According to r2SCAN+rVV10, rubidium silver bromide (Rb4AgBr3) (space group #65) has a computed VBM–CBM gap of 2.31 eV.
According to r2SCAN shifted to the HSE06 gap, thallium magnesium vanadium oxide (TlMgVO4) (space group #216) has a photon energy at which the direct absorption coefficient reaches 10 μm⁻¹ of 5.02 eV, a direct absorption coefficient at 589 nm of 0.00 per μm and an ideal solar cell efficiency for a 0.5 μm thick absorber with direct absorption only of 0.0 %.
According to r²SCAN, MgHf (space group R-3m) has a mean net atomic charge of Mg from Bader analysis of 0.58 e and a mean net atomic charge of Hf from Bader analysis of -0.58 e.
At the r²SCAN level, Ba1 Mn1 O2 Se1 (space group #63) shows an elastic stiffness constant C44 of 29.8 GPa, an elastic stiffness constant C55 of 17.5 GPa and an elastic stiffness constant C66 of 15.6 GPa.
According to r²SCAN, the Hf-Pd-In compound HfPd4In3 (space group #139) has a DOS at EF with SOC of 0.23 per eV per atom.
At the r²SCAN level, RbCoOsP2 (space group I-4m2) shows an ε2 at 3 eV excluding the intraband (Drude) term of 7.3 and an ε2 at 5 eV excluding the intraband (Drude) term of 4.0.
At the r²SCAN level, Al1 Cs2 O12 Te3 (space group #166) shows a density of states at the Fermi level of 0.30 per eV per atom.
According to r²SCAN, the Tb-Mg compound TbMg2 (space group #194) has an average volume per atom of 26.0 Å^3/atom. As measured, it has a volume of 26.26 Å³/atom (diffraction).
According to r²SCAN, Ca6 N1 O1 Sb2 (space group #225) has an unscreened intraband plasma energy of 2.77 eV, a lowest plasmon energy ħω_pl of 7.08 eV, a solar energy absorption of an opaque layer of 73 %, a light transmittance τv of a 10 nm layer of 83 % and an average imaginary part of the interband relative permittivity (800–2500 nm) of 4.8.
At the r²SCAN level, hafnium nickel palladium arsenide (Hf3NiPd3As4) (space group #6) shows an incompressibility of 139 GPa.
At the r²SCAN level, lutetium bismuth oxide (Lu2BiO2) (space group #139) shows a mean net atomic charge of Lu from Bader analysis of 2.04 e, a mean net atomic charge of Bi from Bader analysis of -1.23 e and a mean net atomic charge of O from Bader analysis of -1.43 e.
According to r2SCAN+SOC, C10H11N3O3 (space group #2) has a VB spin splitting of 0.00 meV, a k-linear spin-splitting coefficient of the valence band of 0.00 eV Å, a spin splitting ΔCB of 0.00 meV and a k-linear conduction-band spin-splitting coefficient of 0.00 eV Å.
At the r2SCAN+rVV10 level, C10H12N2O4Zn (space group #13) shows a magnitude of the Zn quadrupole coupling constant of 12.4 MHz and a frequency of the uppermost Zn NQR line of 3.51 MHz.
At the r2SCAN+U level, Ca1 Mn1 O8 P2 Sr1 (space group #2) shows an average volume of strontium atoms by Bader partitioning of 17.4 Å^3, an average volume of calcium atoms by Bader partitioning of 11.8 Å^3, an average volume of manganese atoms by Bader partitioning of 10.5 Å^3, an average volume of phosphorus atoms by Bader partitioning of 2.8 Å^3 and an average volume of oxygen atoms by Bader partitioning of 15.3 Å^3.
According to r²SCAN, scandium indium silicide (Sc2InSi) (space group #11) has an elastic stiffness constant C46 of 18.1 GPa.
According to HSE, ytterbium copper tungsten oxide (YbCuW2O8) (space group #13) has a computed Eg^dir of 1.26 eV.
According to r2SCAN+rVV10, C2 N3 S3 (space group #14) has a shear modulus of elasticity of 8.3 GPa, a Young's modulus (Y) of 21.0 GPa, a lateral contraction ratio ν of 0.27, a density ρ of 2.24 g/cm^3, a modulus of hydrostatic compression of 13.7 GPa and a universal anisotropic index of 1.8.
At the r²SCAN level, epsilon-silver vanadium oxide shows an average volume per atom of 12.0 Å^3/atom. Measurements on it find a volume of 12.13 Å³/atom (diffraction).
At the r2SCAN+rVV10 level, tetrafluorobenzene (space group #15) shows a computed VBM–CBM gap of 4.00 eV.
According to r²SCAN, calcium platinum germanide (Ca2Pt3Ge4) (space group #64) has a Pt 5d orbital occupancy per atom of 9.0, an EF-referenced center of mass of the occupied Pt 5d partial DOS of -4.10 eV, a Ge 4s orbital occupancy per atom of 1.6, an EF-referenced center of mass of the occupied Ge 4s partial DOS of -8.93 eV, a Ge 4p orbital occupancy per atom of 3.0 and an EF-referenced center of mass of the occupied Ge 4p partial DOS of -3.67 eV.
At the r²SCAN level, Co5RhPt6 (space group Immm) shows a plasma frequency of 4.58 eV, a √⟨v_F²⟩ of 4.74 ×10⁵ m/s, a bulk resistivity × electron mean free path of 14.3 ×10⁻¹⁶ Ω m², a minimum plasma frequency of 3.96 eV, a largest principal value of ωp of 5.07 eV and a resistivity–mean free path product along the best axis of 11.8 ×10⁻¹⁶ Ω m².
According to r2SCAN+rVV10, Rb2HfI5Br (space group I4mm) has a hull distance of 12 meV per atom, a cohesion energy of 3.36 eV/atom, a density ρ of 4.84 g/cm^3 and a formation enthalpy with spin-orbit coupling of -1.444 eV/atom.
According to r2SCAN shifted to the HSE06 gap, Cl1 K4 Np1 O10 S2 (space group #13) has a photon energy at which the direct absorption coefficient reaches 1 μm⁻¹ of 6.31 eV, a computed excess of the optical onset over the energy gap of 2.22 eV, a photon energy at which the direct absorption coefficient reaches 10 μm⁻¹ of 7.27 eV, a direct absorption coefficient at 589 nm of 0.00 per μm and an ideal solar cell efficiency for a 0.5 μm thick absorber with direct absorption only of 0.0 %.
At the r2SCAN+U level, Br1 Ce3 O4 (space group #63) shows a minimum Ce–O interatomic distance of 2.29 Å and a minimum Ce–Br interatomic distance of 3.32 Å.